{"formula": "Sr₄CoTaO₈", "sg": "#65", "xc": "r2SCAN", "cell volume per atom [Å³ per atom]": 13.4}
{"formula": "ordered ZnSiSb₁.₉₃₇₅P₀.₀₆₂₅", "sg": "#5", "xc": "HSEsol", "cell volume per atom [Å³ per atom]": 26.5}
{"formula": "NaCuSe", "sg": "#129", "xc": "r2SCANh", "cell volume per atom [Å³ per atom]": 18.7, "experimental value": "volume = 19.11 Å³/atom (diffraction)"}
{"formula": "TiMoN2", "sg": "P63/mmc", "xc": "r2SCAN", "cell volume per atom [Å³ per atom]": 9.7}
{"formula": "NaInGe₂O₆ pyroxene", "xc": "HSE06", "cell volume per atom [Å³ per atom]": 12.7, "experimental value": "volume = 12.54 Å³/atom (293 K, diffraction)"}
{"formula": "W₁₁Cr₅", "sg": "#6", "xc": "r2SCAN", "cell volume per atom [Å³ per atom]": 14.8}
{"formula": "rhombohedral bismuth iron oxide", "sg": "#161", "xc": "r2SCAN+rVV10", "cell volume per atom [Å³ per atom]": 12.2, "experimental value": "volume = 12.40 Å³/atom (10 K, diffraction)"}
{"formula": "ZrSnO₄", "sg": "#88", "xc": "r2SCAN+rVV10", "cell volume per atom [Å³ per atom]": 11.4}
{"formula": "Na₂UTe₂O₁₀", "sg": "#12", "xc": "r2SCAN+rVV10", "cell volume per atom [Å³ per atom]": 13.6}
{"formula": "ZrNbB₂", "sg": "#38", "xc": "r2SCAN", "cell volume per atom [Å³ per atom]": 12.4}
{"formula": "AlB2-type CaGa₂", "xc": "r2SCAN", "cell volume per atom [Å³ per atom]": 22.8}
{"formula": "Sc₂Ni", "sg": "#227", "xc": "r2SCAN", "cell volume per atom [Å³ per atom]": 18.3}
{"formula": "Rb₂Ge₂O₅", "sg": "#15", "xc": "HSE06", "cell volume per atom [Å³ per atom]": 19.5}
{"formula": "Hg7Cd8RuSe8S8", "sg": "P1", "xc": "r2SCAN+rVV10", "cell volume per atom [Å³ per atom]": 26.3}
{"formula": "Sr₂₄Hf₃MoO₃₂", "sg": "#123", "xc": "r2SCAN", "cell volume per atom [Å³ per atom]": 17.3}
{"formula": "Ta6ReAu", "sg": "P4/mmm", "xc": "r2SCAN+rVV10", "cell volume per atom [Å³ per atom]": 17.3}